r2SCAN meta-GGA run on palladium aluminum antimonide Pd8Al2Sb in C2/m, (110) surface, 11.6 Å film finished: specific surface energy = 1.53 J/m^2
r2SCAN meta-GGA run on distrontium stannate in P4_2/ncm, Bi substituting for Sn (BiSn), 1 in 4 finished: computed largest energy gap near the Fermi level = 1.375 eV, computed energy gap between occupied and unoccupied states = 0.000 eV; vs expt.: undoped Sr2SnO4 (Cmce): optical gap = 4.6 eV (roughly, at an unstated temperature, by optical absorption)
r2SCAN meta-GGA run on ordered SrSe0.8Te0.2(100) surface in I4/m, 5.0 Å film finished: specific surface energy = 0.54 J/m^2
r2SCAN meta-GGA run on Sr-Cu-In-Sn compound Sr2Cu3InSn4 in C222 finished: electronic density of states near the Fermi level (within about 0.4 eV) = 0.296 states/eV per atom
DFT (PBEsol) run on copper nickel oxide Cu2NiO3 in Pmmn (remark: not the ground state) finished: cell volume per atom = 9.7 Å3/atom
HSE06 hybrid DFT run on disilicon carbide(010) surface in P2/m, 7.7 Å film finished: computed energy gap = 0.00 eV
r2SCAN+D3(BJ)-ATM run on ordered CdS0.875Se0.125 in Pmm2, neutral S-site vacancy (VS) (site 2 of 5), 32-atom cell finished: computed largest energy gap near the Fermi level = 1.751 eV, computed energy gap between occupied and unoccupied states = 1.751 eV
DFT (PBEsol) run on hafnium indium boride Hf2InB2 in Cmmm, (110) surface, 6.1 Å film finished: electronic density of states near the Fermi level (within about 0.2 eV) = 0.496 states/eV per atom
DFT (PBEsol) run on Ti-Cu-Zn compound Ti4CuZn in P4/mmm, (110) surface, 10.3 Å film finished: electronic density of states near the Fermi level (within about 0.2 eV) = 1.322 states/eV per atom
DFT-LDA run on Ti-Ta-Ru compound Ti4TaRu in C2/m, (110) surface, 11.6 Å film finished: electronic density of states near the Fermi level (within about 0.2 eV) = 1.333 states/eV per atom
r2SCAN meta-GGA run on rutile-type chromium(IV) oxide(100) surface, 4.4 Å film finished: net magnetic moment μ = 0.67 μ_B/atom
DFT-LDA run on Co-Ni-Al compound Co2NiAl in I-4m2 finished: cell volume per atom = 10.6 Å3/atom
HSE06 hybrid DFT run on Mo-Zn compound Mo2Zn in P-3m1, (10-10) surface, 19.1 Å film finished: work function = 3.84 eV
HSE06 hybrid DFT run on Ta3Cu in Pm-3n, neutral Ta-on-Cu antisite, 32-atom cell finished: electronic density of states near the Fermi level (within about 0.4 eV) = 0.792 states/eV per atom
r2SCAN-L run on SeTeW in Pmmn, sheet, 1 layer finished: ionization energy = 4.89 eV
r2SCAN meta-GGA run on ordered Sn0.375Ge0.0625Si0.5625 in Cm, Pb substituting for Si (PbSi) (site 8 of 9), 1 in 27 finished: computed energy gap between occupied and unoccupied states = 0.000 eV